Calculated properties

When the cesium cobalt sulfide Cs₃CoS₃ (space group Cmcm) (anion: S) is calculated with r2SCAN, the hydrolysis energy (forming H₂S) is -0.42 eV per H₂O.

When iron chromium sulfide (space group R-3m) is calculated with PBE, the mean atomic volume is 17.9 Å3/atom. When FeCr2S4 (Fd-3m) is measured, the volume is 17.83 Å³/atom (diffraction).

When the sodium silver sulfide NaAgS (space group P4/nmm) is calculated with r2SCAN, the ρ_calc is 4.31 g/cm3 and the E_coh is 2.96 eV atom⁻¹.

When KAg₂PS₄ (space group I-42m) is calculated with r2SCAN, on the structure from r2SCAN+rVV10, the ion-clamped dielectric constant from the r2SCAN meta-GGA is 5.47.

We ran r2SCAN+rVV10 on Cr2VS4 (space group C2/m) and found that its largest local moment is 2.59 Bohr magnetons, its net magnetization is 0.00 T and its magnetic energy difference ΔE = E_other − EFM (lowest-energy other order) is -154 meV per magnetic atom.

We ran a Pourbaix diagram (r2SCAN+rVV10, with tabulated energies of ions and oxides) on cubic cadmium telluride and found that its maximum percentage of non-O, non-H atoms lost to dissolution or gas evolution at pH 1 from −0.7 to 0.7 V is 100 %, its volume of O-bearing solid corrosion products normalised to the parent volume where the parent is least stable in the −0.7 to 0.7 V window at pH 1 is 0.0 and its highest energy above the Pourbaix hull at pH 1 for potentials from −0.7 to 0.7 V is 1.17 eV atom⁻¹.

We ran r2SCAN on intermetallic Zr₂VGa₃ (space group P6₃/mmc) and found that its net spin moment is 0.34 μ_B/atom.

When the sodium manganese ruthenium bromide NaMnRuBr₆ (space group P312) is calculated with r2SCAN+U+rVV10, the ρ_calc is 4.78 g/cm3.

We ran r2SCAN on Pb₂NiTeO₆ (space group C2/m) and found that its ρ_calc is 9.12 g/cm3, its E_hull (compound itself excluded from the hull) is 49 meV per atom and its E_coh is 4.16 eV atom⁻¹.

We ran HSE06 on intermetallic RbGa₃ (space group I-4m2) and found that its calculated band gap Eg is 0.57 eV.

When the potassium bismuth oxide K₅BiO₅ (space group Cm) is calculated with r2SCAN, the enthalpy of formation is -1.41 eV atom⁻¹.

When Bi2MnFeO6 (space group Cm) is calculated with r2SCAN+rVV10, the calculated band gap Eg is 0.45 eV.